K2TaBr6 (space group Fm-3m) was studied in DFT-LDA, where its atomic volume equals 28.4 Å^3/atom.
Within r2SCAN meta-GGA, Cs2NpBr6 (space group Fm-3m) (remark: doubtful: the cell isn't fully relaxed) is found to have an atomic volume of 38.8 Å^3/atom.
In4Ga2Se5S (space group P3m1) was studied in rev-vdW-DF2, where its atomic volume equals 27.6 Å^3/atom.
InB3N4 (space group Amm2) was studied in DFT (PBEsol), where its atomic volume equals 9.6 Å^3/atom.
HfV2N (space group Cmmm) was studied in mBEEF, where its atomic volume equals 12.9 Å^3/atom.
Mg2C (space group Fm-3m) (-2% uniaxial strain parallel to [111]) was studied in DFT (PBEsol), where its atomic volume equals 13.2 Å^3/atom.
Ag12Al5In (space group P-62m) was studied in r2SCAN meta-GGA, where its atomic volume equals 16.9 Å^3/atom.
Sr3Ga2As4 (space group C2/c) (under biaxial strain of -1.6% in the (100) plane) was studied in PET-OMAD-S+D3(BJ) (machine-learned potential), where its atomic volume equals 24.6 Å^3/atom.
Within SevenNet-0 (machine-learned potential), CaAuBi (space group P6_3/mmc) is found to have an atomic volume of 28.1 Å^3/atom. In experiments on CaAuBi (F-43m), the volume is 26.80 Å³/atom (diffraction).
TlSiP (space group R3m) was studied in SCAN, where its atomic volume equals 24.3 Å^3/atom.
PbHg2Se2Te (space group P3m1) was studied in PET-OMAD-S (machine-learned potential), where its atomic volume equals 25.9 Å^3/atom.
Within PET-OMat-S (machine-learned potential), CaCd2AsSb (space group P3m1) is found to have an atomic volume of 27.1 Å^3/atom.
Within PET-OMat-S (machine-learned potential), Fe7Ge (space group I4/mmm) is found to have an atomic volume of 12.0 Å^3/atom.
LaLuS3 (space group Pnma) was studied in r2SCAN meta-GGA, where its atomic volume equals 24.4 Å^3/atom.
MgV2B6 (space group P6/mmm) was studied in PET-MAD-S 1.6 (machine-learned potential), where its atomic volume equals 8.2 Å^3/atom.
Within MACE-MPA-0 (machine-learned potential), Au7AgCuSn3 (space group Imm2) is found to have an atomic volume of 19.1 Å^3/atom.
Within r2SCAN meta-GGA, Zr3Ti3Ta2N2 (space group Fmmm) is found to have an atomic volume of 16.3 Å^3/atom.
Within r²SCAN+rVV10, V4Al23 (space group P6_3/mmc) is found to have an atomic volume of 15.7 Å^3/atom.
Within MACE-MPA-0 (machine-learned potential), BaRu2Ga5 (space group Immm) (under biaxial strain of +0.5% in the (001) plane) is found to have an atomic volume of 20.9 Å^3/atom.
Ba3SrMg2Si4O14 (space group Cm) was studied in DFT (PBEsol), where its atomic volume equals 14.9 Å^3/atom.
CaIn2Sb (space group P4/mmm) (1.5 GPa) was studied in HSE06 hybrid DFT, where its atomic volume equals 26.3 Å^3/atom.
Within EAM (force field), Ag2Al (space group Pmmn) (under biaxial strain of -1% in the (001) plane) is found to have an atomic volume of 16.6 Å^3/atom.
Al2Te3 (space group I4_1md) (+2.4% uniaxial strain parallel to [110]) was studied in HSE06 hybrid DFT, where its atomic volume equals 36.0 Å^3/atom.
Within rev-vdW-DF2, BaP2O4H4 (space group Ccce) (-0.5% uniaxial strain parallel to [001]) is found to have an atomic volume of 13.2 Å^3/atom. Experiment gives unstrained BaP2O4H4 (Ccce) a volume of 13.64 Å³/atom (296 K, diffraction).
Within OFR2, Mg2GdPt9 (space group R-3m) is found to have an atomic volume of 17.4 Å^3/atom.
CaLaIrAu (space group Amm2) was studied in DFT (PBEsol), where its atomic volume equals 23.7 Å^3/atom.
Within HSE06 hybrid DFT, NbW5Mo (space group Fmm2) (under biaxial strain of +0.75% in the (001) plane) is found to have an atomic volume of 16.1 Å^3/atom.
CoNiB2 (space group Pmc2_1) was studied in DFT (PBEsol), where its atomic volume equals 7.7 Å^3/atom.
Mn3Co (space group I4/mmm) was studied in PET-OMat-S (machine-learned potential), where its atomic volume equals 11.1 Å^3/atom.
Xe (space group Im-3m) was studied in r²SCAN+D3(BJ), where its atomic volume equals 63.0 Å^3/atom.
Si5Ge2Sn3 (space group Imm2) was studied in DFT (PBEsol), where its atomic volume equals 24.5 Å^3/atom.
Cu2ZnPbS4 (space group Ama2) was studied in MACE-MPA-0 (machine-learned potential), where its atomic volume equals 21.2 Å^3/atom.